DFT results

[PBE] Cd2SSe in P3m1, +1.6% biaxial strain in the (10-10) plane: atomic volume = 28.4 A^3/atom
[rigid-ion Morse (force field)] SnSiO4 in Pnc2: atomic volume = 10.5 A^3/atom
[LDA] WTi3O8 in C2/m, +2.25% biaxial strain in the (010) plane (remark: doubtful): elastic strain energy = 13.22 meV/atom, average in-plane stress (tensile positive) = 8.912 GPa
[revPBE+D3(BJ)] GaAlN2 in P3m1, P3m1 order with 33% unlike pairs: theoretical band gap = 2.89 eV
[PBEsol] HgF2 in Fm-3m, at 2.5 GPa: atomic volume = 13.9 A^3/atom [experiment: HgF2 (Fm-3m) at ambient pressure: volume = 14.17 Å³/atom (diffraction)]
[PBEsol] Mn3Ga in Pm-3n, +1% uniaxial strain along [111]: theoretical band gap = 0.00 eV [experiment: unstrained Mn3Ga (tetragonal DO22, I4/mmm): band gap = 0 eV (a metal, no gap)]
[LDA] Ga3Ge2 in P4/mbm: electronic density of states near the Fermi level (within about 0.2 eV) = 0.457 states/eV per atom
[PBE] PbSi5N8 in R-3m, -1.5% biaxial strain in the (0001) plane: a-axis lattice constant = 5.615 Å, cell length c = 14.47 Å, volumetric mass density = 5.795 g/cm^3, nearest-neighbor distance averaged over all atoms = 1.857 Å, shortest N–neighbor distance in the first coordination shell = 1.773 Å, longest N–X distance (X = first-shell neighbor) = 2.138 Å